Calculated properties

PBE0@PBE predicts that a 2D form of orthorhombic boron nitride (BN) (space group Fmm2) (3 layers) has a calculated band gap of 5.9 eV. Experimentally, BN (hexagonal, trilayer, P63/mmc) has a band gap of 6.2 eV (few layers, doped, 3 layers, 4.7 K, scanning tunnelling spectroscopy). DFT-LDA gives rhombohedral CdZn$_{4}$Te$_{5}$ (space group R3m) (remark: doubtful: it includes the strain energy of another functional's geometry) a formation energy of -0.2 eV per atom. DFT (PBEsol) gives NaKH2 (space group P4/mmm) an elastic constant C44 of 13.83 GPa, a Poisson's ratio (Hill average) of 0.197, a longitudinal speed of sound in a polycrystal of 5.046 km/s, a transverse speed of sound in a polycrystal of 3.099 km/s and an elastic Debye temperature of 388.3 K. SevenNet-0 (machine-learned potential) predicts that a neutral Al-on-As antisite (Al$_{As}$) (site 1 of 3) in monoclinic GaAl$_{7}$As$_{8}$ (space group C2/m) (32-atom cell, from the pure elements) has a formation energy of 1.1 eV. PBEsol+D3(BJ) predicts that a sheet of As2S3 (space group P-1) (1 layer) has a calculated smallest direct gap of 2.200 eV. In experiments on bulk As2S3 (phase not stated), the smallest direct gap is 2.8 eV (single crystal, absorption). DFT (PBEsol) predicts that In2Ga3PAs4 (space group R3m) has a lowest optical phonon at the zone centre (negative if imaginary) of 36.67 cm⁻¹. DFT (PBEsol) gives the rhombohedral Zr$_{2}$CN (11$\bar{2}$0) surface (space group R$\bar{3}$m) (8.2 Å film) a surface energy of 3.2 J/m². DFT (PBEsol) gives trigonal Sc$_{5}$AlN$_{6}$ (space group P31m) a volume of 13 Å³ per atom. DFT (PBE) gives a W dopant on a Mo site (W$_{Mo}$) in trigonal NbMoS$_{2}$Se$_{2}$ (space group P3m1) (1 in 4) (remark: doubtful) a density of states within about 0.4 eV of the Fermi level of 0.378 states/eV per atom. DFT (PBE) gives orthorhombic Ru$_{2}$NiAl$_{3}$ (space group Cmmm) (remark: doubtful) a density of states within about 0.2 eV of the Fermi level of 0.254 states/eV per atom. r2SCAN+D3(BJ)-ATM gives an Al dopant on a Zn site (Al$_{Zn}$) in kesterite copper zinc silicon selenide (1 in 4) a substitution energy of 1.1 eV. DFT (PBEsol) predicts that the tetragonal K$_{2}$PtH$_{4}$ (100) surface (space group I4/mmm) (5.7 Å film) has an electron affinity of 1.8 eV.